B2 NiSi
functional: DFT-PBE
N(E) within ~0.2 eV of E$_{F}$: 0.333 states/eV per atom
average v$_{F}$: 6.682 10⁵ m/s
ΔE (vs. P213 phase): 122.4 meV atom⁻¹

Co$_{2}$PdPtSi$_{4}$ in Pm, #6, ε_[010] = -2%, uniaxial
functional: DFT-PBE
V/N: 13.4 A^3/atom

Mg2Cd2SeTe3 in Fmm2
functional: DFT-PBE
formation enthalpy: -0.70 eV atom⁻¹

CrN in P$\bar{6}$m2, #187
functional: PET-OMAD-S (machine-learned potential)
V/N: 7.8 A^3/atom
lab value: CrN (Fm-3m): volume 8.92 Å³/atom (diffraction)